Calculations on tetragonal SrHfPtAs2 (I-4m2) with PET-OMat-S (machine-learned potential) (remark: without LO-TO splitting) yield a highest Γ-point phonon frequency of 202 1/cm.
With r2SCAN, we obtain for monoclinic ordered AgIn0.5Al0.5SSe (C2) an E_f of -0.70 eV/atom.
With HSE06, we obtain for tetragonal Ag4CuAu3Sb4 (I-42m) a calculated VBM–CBM gap of 0.00 eV.
With LDA, we obtain for orthorhombic ordered BaHf0.5Ti0.5RhP2 (C222) a calculated VBM–CBM gap of 0.00 eV.
With MACE-MPA-0 (machine-learned potential), we obtain for rhombohedral ScBN2 (R3m) a softest optical mode frequency at q = 0 (negative if unstable) of -133.5 1/cm.
Calculations on rhombohedral Zr4Pt3NiGe4 (R3m) with r2SCAN yield an electron band mass of 1.27 m_e.
With HSE06, we obtain for tetragonal KNaLiVTe4 (I-4) a calculated min. direct gap of 1.254 eV.
With HSE06, we obtain for tetragonal Sc2Zr2Cu (I4/mmm) a calculated VBM–CBM gap of 0.00 eV.
Calculations on monoclinic ordered AgPbBr0.5Cl2.5 (Cm) with r2SCAN yield a maximum phonon frequency at Γ (simulation cell) of 218.3 1/cm and a formation energy referenced to the Pm phases of AgPbBr3 and AgPbCl3 of -0.891 meV per atom.
With PBEsol, we obtain for hexagonal LaIr3Ni2 (P6/mmm) a DOS within ~0.2 eV of EF of 0.861 states/eV per atom, a GH of 93.80 GPa, a Hill-averaged Young's modulus of 246.5 GPa, a c11 of 338.2 GPa, a c12 of 179.2 GPa and a c13 of 146.2 GPa.
With r2SCAN, we obtain for hexagonal BaLa (P-6m2) an atomic volume of 47.3 Å^3/atom.
With BKS (force field), we obtain for pyrite-type SiO2 (at 1.5 GPa) (remark: without LO-TO splitting) a highest Γ-point phonon frequency of 1110 1/cm. Experimentally, SiO2 (P42/mnm) at ambient pressure has a highest zone-centre phonon of 966.2 cm⁻¹ (Raman).
Calculations on orthorhombic Al2Ga3N4P (Imm2) with PET-OMat-S (machine-learned potential) yield an E_f of -0.67 eV/atom.
With PBEsol, we obtain for rock salt ZrN (biaxially strained by -0.8% in the (110) plane) an atomic volume of 11.7 Å^3/atom. Experiment gives unstrained ZrN (Fm-3m) a volume of 11.99 Å³/atom (diffraction).
Calculations on rhombohedral MgY2GeO6 (R-3) with r2SCAN yield a softest optical mode frequency at q = 0 (negative if unstable) of 65.02 1/cm.
With HSE06, we obtain for CsNa2Au3Br6 (C2/m) a calculated min. direct gap of 4.253 eV.
Calculations on tetragonal HfZn2Ge (P4/mmm) with LDA (VWN) yield a DOS within ~0.2 eV of EF of 0.369 states/eV per atom and an average Fermi velocity of 7.106 10⁵ m/s.
Calculations on orthorhombic ordered AlP0.75Sb0.25 (Amm2) with r2SCAN yield a unit cell dimension a of 3.991 angstrom, a unit-cell edge length b of 7.997 angstrom, a cell length c of 11.30 angstrom, a volumetric mass density of 2.971 g/cm3, a ⟨dNN⟩ of 2.408 angstrom and a shortest P–neighbor distance in the first coordination shell of 2.359 angstrom.
With r2SCAN, we obtain for rhombohedral Al6Si5 (R-3c) (biaxially strained by -0.8% in the (0001) plane) a softest optical mode frequency at q = 0 (negative if unstable) of 71.01 1/cm.
Calculations on tetragonal TiNbPt6 (P4/mmm) with PET-MAD-S 1.6 (machine-learned potential) yield a GH of 115.4 GPa, a Hill-averaged Young's modulus of 291.3 GPa, a c11 of 350.4 GPa, a c12 of 132.4 GPa, a c13 of 130.5 GPa and a c33 of 347.7 GPa.
With PBEsol, we obtain for orthorhombic TaTiW (Imma) (fixed ZrTiW cell) an electron-phonon coupling parameter of 0.445 and a mean free path of electrons at 300 K of 3.052 nm.
Calculations on tetragonal Rb2MoI4Br2 (I4/mmm) with r2SCAN+rVV10 yield an E_f of -1.31 eV/atom.
Calculations on hexagonal Ca3BAsO3 (P6_3/mmc) with MACE-MPA-0+D3(BJ) (machine-learned potential) yield a softest optical mode frequency at q = 0 (negative if unstable) of 77.15 1/cm.
Calculations on tetragonal LuCoIrGe2 (I-4m2) (biaxially strained by +0.75% in the (001) plane) with PBEsol yield a softest optical mode frequency at q = 0 (negative if unstable) of 89.58 1/cm.
Calculations on cubic Mg3GaO (Pm-3m) with PBEsol yield a bulk modulus of 72 GPa.
Calculations on trigonal Al2BP3 (P3m1) (at 4.5 GPa) with AM05 yield an atomic volume of 16.9 Å^3/atom.
Calculations on orthorhombic Mg2Rh3In (Cmmm) with optB88-vdW yield an atomic volume of 15.6 Å^3/atom.
Calculations on BaSrLuAsO6 (F-43m) with BLYP yield an atomic volume of 13.9 Å^3/atom.
With r2SCAN+rVV10, we obtain for SnTiO3 (P21/m) (+1.2% biaxial strain in the (010) plane) a unit cell dimension a of 6.225 angstrom, a unit-cell edge length b of 3.638 angstrom, a cell length c of 6.781 angstrom, a volumetric mass density of 4.983 g/cm3, a ⟨dNN⟩ of 1.888 angstrom and a shortest Sn–neighbor distance in the first coordination shell of 2.103 angstrom.
With LDA, we obtain for A15 Ta3Au (Pm-3n) an atomic volume of 17.0 Å^3/atom. Experiment gives it a volume of 17.78 Å³/atom (diffraction).
With r2SCAN, we obtain for Y2ScInN4 (P4/mmm) (-1% biaxial strain in the (001) plane) an atomic volume of 13.3 Å^3/atom.
Calculations on tetragonal Y2ZnAl (P4/mmm) with PBEsol (remark: without LO-TO splitting) yield a highest Γ-point phonon frequency of 238 1/cm.